Simulation summary

Q: What does r2SCAN+rVV10 give for Ba2MgCl6 [P212121]?
A: The formation energy per atom is -2.70 eV per atom.

Task: estimate the HSE result for Nd2NCl3 [No. 60] (remark: 4f levels left out).
Answer: computed direct gap E_g^dir 4.54 eV and computed E_g (with SOC) 4.46 eV

Q: What does r²SCAN give for ScNbNi6 [No. 194]?
A: The formation energy per atom is -0.34 eV per atom.

Q: What does r²SCAN give for silver pyrotungstate [No. 2]?
A: The electronic contribution to the dielectric constant from r2SCAN is 5.01.

Q: What does r²SCAN give for Ba2Zn(PO4)2 [P-3m1]?
A: The volume is 15.7 Å^3/atom.

Q: What does r²SCAN give for the (111) surface plane of Pt7Cu [No. 225]?
A: The surface energy per unit area is 1.72 J/m^2.

Task: estimate the r²SCAN result for the (100) surface of Y6Ag5Tl [Cmmm].
Answer: work function φ 3.45 eV

Task: estimate the the study of doping limits (r2SCAN+rVV10, against HSE06's band edges) result for ZnGaON [No. 29].
Answer: E_pin(p-type) − E_VBM 1.84 eV and n-type Fermi-level pinning position below the conduction band edge -0.33 eV

Q: What does r²SCAN give for CuRhTe4 [P21/c]?
A: The calculated density is 7.93 g/cm3, the ΔE vs. competing phases is 10 meV/atom, the cohesive energy (E_coh) is 3.33 eV per atom and the density of states at the Fermi level is 0.17 per eV per atom.

Q: What does r2SCAN+rVV10 give for the (001) surface plane of TeSe2O6 [No. 14] (remark: the crystal distorts in a learned potential)?
A: The semilocal electron affinity χ = E_vac − E_C is 3.86 eV and the semi-local DFT ionization potential (IP) is 5.92 eV.

Task: estimate the r2SCAN+rVV10 result for Ba15WP48 [No. 1].
Answer: volume 24.8 Å^3/atom

Q: What does r2SCAN+U+rVV10 give for MgSc2O4 [Fd-3m]?
A: The formation energy per atom is -3.64 eV per atom.

Q: What does r²SCAN give for Cr3Si-type Mo3Al?
A: The formation energy per atom is -0.26 eV per atom.

Q: What does r²SCAN give for the (116) surface of HfNi2Si3 [I4/mmm] (no spin)?
A: The work function φ is 4.61 eV.

Task: estimate the HSE result for Ca3ZrO5 [No. 140].
Answer: computed bandgap energy 3.97 eV

Q: What does r2SCAN+rVV10 give for Sc5Hf3N8 [No. 166]?
A: The formation energy per atom is -2.23 eV per atom.

Task: estimate the r²SCAN result for the (11-2) surface of BaSn(AsO4)2 [C2/m].
Answer: ionization potential (IP) 7.52 eV

Q: What does r²SCAN give for the (010) surface plane of GaAlN2 [No. 26]?
A: The semi-local DFT ionization potential (IP) is 6.22 eV and the semilocal electron affinity χ = E_vac − E_C is 2.66 eV.

Task: estimate the r²SCAN result for the (110) surface plane of tetragonal cerium dicarbide [No. 139].
Answer: adsorption energy of intact N2 (r²SCAN) -0.14 eV

Task: estimate the HSEsol result for MgZn15Ti16O48 [No. 146].
Answer: calculated density 5.29 g/cm3 and ΔE vs. competing phases 40 meV/atom

Task: estimate the r²SCAN result for the (201) surface plane of Ti2TcSi6 [No. 21].
Answer: work function φ 4.27 eV

Q: What does r2SCAN+rVV10 give for LaSb3O9 [No. 63]?
A: The calculated density is 6.31 g/cm3, the ΔE vs. competing phases is -57 meV/atom and the cohesive energy (E_coh) is 5.02 eV per atom.

Task: estimate the r2SCAN+U+rVV10 result for V3MoO6 [No. 146].
Answer: bulk modulus 220 GPa

Task: estimate the r2SCAN+rVV10 result for Tl2Cu2Hf3Se8 [No. 12].
Answer: bulk modulus 39 GPa

Q: What does HSE give for GaAl2As3 [No. 9]?
A: The volume is 22.9 Å^3/atom.

Task: estimate the r²SCAN result for scandium orthoaluminate perovskite.
Answer: formation energy per atom -3.57 eV per atom

Q: What does r²SCAN give for Zr2Ga3 [No. 43]?
A: The volume is 17.9 Å^3/atom.
Experimentally, Zr2Ga3 (Fdd2) has a volume of 17.85 Å³/atom (diffraction).

Task: estimate the the study of doping limits (r2SCAN, against HSE06's band edges) result for Ba3Ti2O7 [No. 42].
Answer: n-type Fermi-level pinning position below the conduction band edge -0.76 eV and E_pin(p-type) − E_VBM 1.20 eV

Task: estimate the r2SCAN+rVV10 result for HgCd3S4 [No. 121].
Answer: volume 25.2 Å^3/atom

Task: estimate the HSE06, as a correction to r2SCAN+rVV10 result for the (001) surface plane of stannite-type Cu2ZnSiTe4 (remark: edges about 0.3 eV deeper on a face of like energy).
Answer: ionisation energy calculated with HSE06 4.77 eV and electron affinity χ of the lowest-energy surface calculated with HSE06 3.74 eV

Q: What does HSE give for V2TeO6 [P42/mnm]?
A: The maximum on-site magnetic moment is 1.52 μ_B, the spontaneous magnetization is 0.00 T and the energetic preference for ferromagnetism over the lowest-lying alternative ordering is -36 meV per magnetic atom.

Q: What does band alignment in G0W0 (on r2SCAN's bands) give for the (110) surface plane of GaAlSb2 [No. 122]?
A: The G₀W₀ ionisation potential (IP) is 5.45 eV and the depth of the G0W0 conduction band minimum below the vacuum level at the most stable surface is 3.90 eV.